Compound  Symmetry  Case  Method  Remark  Result  experiment
hafnium molybdate  -  neutral vacant Mo site in a sheet, 33 atoms/cell  WC  doubtful  ionisation energy 7.8 eV  -
calcium orthostannate  Pbam, #55  Ir substitutional on Sn, 1 in every 4 substituted  MACE-MPA-0 (machine-learned potential)  -  substitution energy E<sub>sub</sub> 3.3 eV  -
In<sub>9</sub>Au<sub>3</sub>SrBa<sub>2</sub>  Fmm2, #42  -  vdW-DF2  doubtful: it includes the strain energy of another functional's geometry  E<sub>form</sub> -0.3 eV atom⁻¹  -
BiAgSrBa(110)  F-43m, #216  5.7 Å thick film  r2SCAN+SOC  -  ionisation energy 2.8 eV  -
PtRu<sub>6</sub>Nb<sub>5</sub>  C2/m, #12  Ta substitutional on Nb (site 3 of 3), 1 in every 10 substituted  vdW-DF2  -  substitution energy E<sub>sub</sub> -0.3 eV  -
PbAl2ZrO6  P-3m1  -  r²SCAN  -  average electron effective mass 1.55 mₑ  -
Ba2Bi2S5  C2/m  (110) surface, 9.7 Å film  vdW-DF-cx  doubtful: it includes the strain energy of another functional's geometry  surface energy 0.5 J m-2  -
C15 Co<sub>2</sub>Ti  -  Cu substitutional on Ti, 1 in every 8 substituted  DFT-LDA  doubtful: it includes the strain energy of another functional's geometry  substitution energy E<sub>sub</sub> 1.3 eV  -
AlAgSe<sub>2</sub>O<sub>8</sub>  C2/m, #12  -  HSE  -  E<sub>form</sub> -1.1 eV atom⁻¹  -
AlCu<sub>3</sub>Ni<sub>4</sub>  Pmm2, #25  neutral Ni antisite on the Al site, 32 atoms/cell  r²SCAN  -  density of states within about 0.4 eV of the Fermi energy 0.876 states/eV per atom  -
wolframite indium tantalate  P2/c, #13  Ir substitutional on Ta, 1 in every 4 substituted  TPSS  doubtful: it includes the strain energy of another functional's geometry  substitution energy E<sub>sub</sub> 8.8 eV  -
AgPd<sub>2</sub>Hf  P4/mmm, #123  -  GGA-PBEsol  -  average volume per atom 16 Å³/atom  -
Al<sub>8</sub>Ag<sub>8</sub>CaSr<sub>3</sub>  I4mm, #107  -  r²SCAN  -  E<sub>form</sub> -0.3 eV atom⁻¹  -
PdSr<sub>3</sub>Ba  Cmc2<sub>1</sub>, #36  -  PET-MAD-S 1.6 (machine-learned potential)  -  incompressibility 16 GPa  -
ferroelectric LiTaO3  R3c  Pt substituting for Li, 1 in 8  HSE  -  calculated widest band gap in the vicinity of the Fermi level 2.578 eV; calculated HOMO-LUMO gap 2.578 eV; net magnetic moment of the simulation cell (spin only) 1 μB; largest local spin magnetic moment μ<sub>spin</sub> 0.665 μB  undoped LiTaO3 (R3c): band gap 4.7 eV
Ti5Te4  I4/m  -  GGA-PBEsol  -  average volume per atom 21 Å³/atom  volume 21.65 Å³/atom (diffraction)